Q: What does r2SCAN meta-GGA give for the Ga_{Ni} defect (next to 3 Co, 3 Cu and 6 Ni) in trigonal CoNiCu2 in #156 (with 25% gallium)?
A: The density of states within about 0.4 eV of the Fermi level is 0.589 states/eV per atom and the largest spin moment on one atom is 1.983 μB.

Task: estimate the PET-OMat-S (machine-learned potential) result for the (110) surface of Zr5MoRh4 in P4/mmm (7.0 Å film).
Answer: surface energy 1.53 J/m²

Task: estimate the DFT (PBEsol) result for tetragonal ordered YTe0.5Se0.5(110) in #99 (thickness t = 14.5 Å).
Answer: density of states within about 0.2 eV of the Fermi level 0.524 states/eV per atom

Q: What does r2SCAN meta-GGA give for tetragonal MnCoZn2(100) in #139 (thickness t = 5.5 Å)?
A: The density of states within about 0.2 eV of the Fermi level is 0.380 states/eV per atom, the spin polarisation near the Fermi level is -16.97 % and the largest spin moment on one atom is 3.967 μB.

Task: estimate the r2SCAN meta-GGA result for tetragonal CaPb in #123.
Answer: volume 29.6 Å³ per atom

Task: estimate the GAM result for rhombohedral SrIrNiZn(11-20) in #160 (thickness t = 6.3 Å).
Answer: density of states within about 0.2 eV of the Fermi level 0.926 states/eV per atom

Q: What does HISS give for tetragonal InCu5Ga2 in #139?
A: The theoretical band gap is 0.00 eV.

Q: What does r2SCAN meta-GGA give for tetragonal Co4Pt5Ni4(100) in #87 (thickness t = 9.4 Å)?
A: The mean distance to the nearest neighbour is 2.495 Å, the distance between the film's outermost nuclei is 8.919 Å and the shortest distance between two atoms is 2.403 Å.

Q: What does r2SCAN+SOC give for Rh2In3 in P-3m1?
A: The volume is 19.2 Å³ per atom.

Q: What does r2SCAN meta-GGA give for Mn substituting for Ir (4-fold site) in La2AgIr3Ge4 in C222 (1 in 9)?
A: The density of states within about 0.4 eV of the Fermi level is 0.538 states/eV per atom, the spin polarisation near the Fermi level is -2.08 %, the net spin moment of the cell is 4.015 μB and the largest spin moment on one atom is 4.206 μB.

Q: What does r2SCAN meta-GGA give for Cl substituting for S in SnSSe in P63mc (1 in 8)?
A: The theoretical widest gap near the Fermi level is 0.918 eV and the theoretical gap between filled and empty levels is 0.000 eV.
In experiments on SnSSe (alloy, P-3m1), the band gap is 1.59 eV (nanostructure, diffuse reflectance).

Q: What does HSE06@PBE give for a two-dimensional (2D) nanosheet of monoclinic Sn2PtS6 in #12 (1L nanosheet)?
A: The ionization energy is 6.93 eV.

Q: What does r2SCAN+rVV10 give for the neutral V_{Mo} defect (site 3 of 3) in orthorhombic Nb6Mo5Mn in #71 (relative to the pure elements, supercell of 24 atoms)?
A: The formation energy is 2.85 eV.

Q: What does r2SCAN meta-GGA give for the neutral B_{i} defect in orthorhombic SrMg4Ga2 in #65 (42-atom simulation cell)?
A: The largest shift of a host atom is 0.314 Å.

Q: What does GAM give for tetragonal Mg2ZnN2(100) in #139 (thickness t = 7.8 Å)?
A: The theoretical band gap is 0.00 eV.

Q: What does r2SCAN meta-GGA give for the neutral V_{Cd} defect (site 4 of 5) in monoclinic ordered CdSe0.375Te0.625 in #8 (32-atom simulation cell) (remark: doubtful: the moment doesn't fit the electron count, so bands are partly filled on this k-mesh)?
A: The net spin moment of the cell is 1.032 μB and the largest spin moment on one atom is 0.306 μB.

Q: What does optPBE-vdW give for Na substituting for Ag (site 1 of 2) in Ag3BiSe4 in I-42m (1 in 12)?
A: The density of states within about 0.4 eV of the Fermi level is 0.579 states/eV per atom.

Q: What does PET-OMat-S (machine-learned potential) give for triclinic Pd9PtAl4 in #1 (dopants close together)?
A: The interaction energy of the pair (negative for attraction) is 0.142 eV.

Task: estimate the DFT (PBEsol) result for a neutral Sc vacancy (4-fold site) in Sc5Si2Sb in Fmmm (32-atom cell, from the pure elements).
Answer: formation energy 1.77 eV

Q: What does r2SCAN+rVV10 give for orthorhombic HgZn3STe3(010) in #38 (thickness t = 21.2 Å)?
A: The electron affinity is 4.90 eV.

Q: What does HSE06 hybrid DFT give for the neutral V_{Se} defect (site 2 of 3) in monoclinic Ba2TiSe4 in #11 (28-atom simulation cell)?
A: The theoretical widest gap near the Fermi level is 1.200 eV, the theoretical gap between filled and empty levels is 1.122 eV, the net spin moment of the cell is 2 μB and the largest spin moment on one atom is 1.247 μB.

Task: estimate the r2SCAN meta-GGA result for hexagonal YbAgBi(11-20) in #186 (thickness t = 9.6 Å).
Answer: surface energy 0.74 J/m²

Q: What does r2SCAN meta-GGA give for tetragonal LaRhNiP2(100) in #129 (thickness t = 10.2 Å)?
A: The density of states within about 0.2 eV of the Fermi level is 0.413 states/eV per atom.

Task: estimate the r2SCAN+SOC result for the neutral V_{Ga} defect in orthorhombic Ta4Ga2N in #55 (relative to the pure elements, supercell of 28 atoms) (remark: doubtful: it includes the strain energy of another functional's geometry).
Answer: formation energy 3.32 eV